DFT results

Na2CoSnO4 (space group P2/m) was studied in r²SCAN (remark: doubtful), where its mh* (harmonic average over directions) equals 9.223 mₑ. BaSnN2 (space group P4/nmm) (cell parameters taken from BaTiN2) was studied in SevenNet-0 (machine-learned potential), where its lowest optical phonon frequency at Γ (imaginary shown as negative) equals 74.06 cm^-1. K2TiRuO6 (space group Amm2) was studied in PBEsol+DMFT, where its largest long-lived d-shell local moment in the paramagnetic state equals 0.301 Bohr magnetons, its max. d-shell μ_inst equals 1.690 Bohr magnetons and its quasi-particle mass in units of the bare band mass equals 1.285. ScIn2Al (space group I-4m2) was studied in HSE, where its lowest optical phonon frequency at Γ (imaginary shown as negative) equals 80.43 cm^-1. Within DFT-LDA, LaRuBN (space group P4/nmm) is found to have an E_f of -1.08 eV/atom. Zr4TiZn (space group P4/mmm) was studied in HSE, where its bulk modulus B equals 96 GPa. Within DD-PBE0, InGa2N3 (space group Imm2) ((100) plane strained biaxially by +1%) is found to have a computed direct gap Eg,dir of 1.442 eV. Within GGA-PBEsol, HfTi2Fe3Al6 (space group Imm2) is found to have a lowest optical phonon frequency at Γ (imaginary shown as negative) of 95.29 cm^-1. PbCu2O3 (space group Cmmm) was studied in r²SCAN, where its volume per atom equals 13.7 Å³ per atom. TiMo2Al9 (space group Fmmm) was studied in HSE (remark: without LO-TO splitting), where its highest phonon wavenumber at q = 0 (without LO–TO splitting) equals 415 cm^-1. rock salt AlP was studied in DFT-LDA, where its volume per atom equals 15.7 Å³ per atom. Within GGA-PBEsol, ScGaAl2N4 (space group Cmmm) (uniaxially strained by -0.75% along [100]) (remark: without LO-TO splitting) is found to have a highest phonon wavenumber at q = 0 (without LO–TO splitting) of 737 cm^-1. TaRuCo (space group P6_3/mmc) (uniaxially strained by +1.5% along [0001]) was studied in GGA-PBEsol, where its volume per atom equals 13.5 Å³ per atom. Sc4Nb3Se (space group Cmmm) was studied in HISS, where its density of states within about 0.2 eV of the Fermi energy equals 0.822 states/eV per atom. Ge3SiO8 (space group R-3) was studied in r²SCAN, where its volume per atom equals 8.3 Å³ per atom. Within r²SCAN, B20 CoSi (space group P2_13) (remark: without LO-TO splitting) is found to have a highest phonon wavenumber at q = 0 (without LO–TO splitting) of 446 cm^-1. When CoSi (P213) is measured, the highest zone-centre phonon is 423.4 cm⁻¹ (B20 cubic, single crystal, 40 K, inelastic neutron scattering).